Computed values

Formula; Symmetry; Case; Theory; Calculated VBM–CBM gap [eV]; measured
monoclinic CsAg₃S₂ (cesium silver sulfide); C2/m; -; HSE06; 1.37; -
marcasite RuP₂; -; -; PBEsol0; 1.88; optical gap 0.8 eV (298 K)
trigonal ordered Hf₀.₆Zr₀.₄S₀.₆Se₁.₄; P3m1; +1.5% (0001) biaxial strain, out-of-plane dimension fixed; r²SCAN+D3(BJ)-ATM; 0.76; -
NaGaSi2O6; C2/c; -; PBE; 4.15; -
Sn4S5Se3; P3m1; -1.5% biaxial strain in the (0001) plane; B3LYP; 1.20; unstrained SnS1.25Se0.75 (alloy, P-3m1): optical gap 1.71 eV (300 K, piezoreflectance)
orthorhombic Sr₂CdWO₆ (strontium cadmium tungsten oxide); Pmmn; -; PBEsol; 2.93; -
orthorhombic ordered Mg₀.₅Zn₀.₅O; Pmn2₁; -; PBEsol; 1.77; Mg0.5Zn0.5O (alloy, P63mc): band gap 4.5 eV (film)
monoclinic Au₂PbS₃ (gold lead sulfide); Cc; uniaxial strain ε = +1% along [010]; HSE06@PBE; 0.81; -
hexagonal B₃N₂As; P6₃/mmc; in the B₃N₂P lattice; HSE06; 0.25; -
trigonal Sn₂GeC; P3m1; -; rSCAN; 0.00; -
orthorhombic CrO₃ (chromium oxide); Ama2; -; r²SCANh; 2.91; optical gap 2.0 eV (crystalline)
rhombohedral CuCNTe; R3m; -; B3LYP; 2.70; -
tetragonal ordered Ge₀.₁₂₅Si₀.₈₇₅; P4̄m2; under biaxial strain of -3% in the (001) plane; PBE0; 1.47; -
GaBNP; P3m1; at 5 GPa; PBE; 0.54; -
tetragonal Y₂CuO₄ (yttrium copper oxide); I4/mmm; pressure: 6 GPa; LDA; 0.00; -
orthorhombic CoNi₃B₂ (cobalt nickel boride); Fmm2; uniaxial strain ε = +1% along [001]; PBEsol; 0.00; -
monoclinic ordered In₀.₆₂₅Ga₀.₃₇₅Se₀.₆₂₅S₀.₃₇₅; Pm; under biaxial strain of +1% in the (001) plane; r²SCAN+rVV10; 0.87; -
monoclinic ordered Hf₀.₂₅Ti₀.₇₅Si; Pm; +2% (001) biaxial strain, out-of-plane dimension fixed; rSCAN; 0.00; -
rhombohedral Cs₂LiInCl₆ (cesium lithium indium chloride); R3̄m; -; HSE06@PBE; 4.74; -
SrSnO3; P63mc; -; HSE06; 4.05; SrSnO3 (orthorhombic perovskite, Pnma): band gap 4.27 eV (indirect)
wurtzite AlN; -; under biaxial strain of -1.6% in the (101̄0) plane; PBEsol; 4.20; unstrained AlN (P63mc): band gap 6.1 eV
ordered Sn₀.₅Ge₀.₅S; -; 2D sheet; HSE06@PBE; 1.47; -
t-HfO₂; -; -; PBE0; 7.07; HfO2 (phase not stated): band gap 5.68 eV
monoclinic ordered Sn₀.₂₅Ge₀.₃₇₅Si₀.₃₇₅; Pm; under biaxial strain of -1.2% in the (001) plane; PBEsol; 0.00; -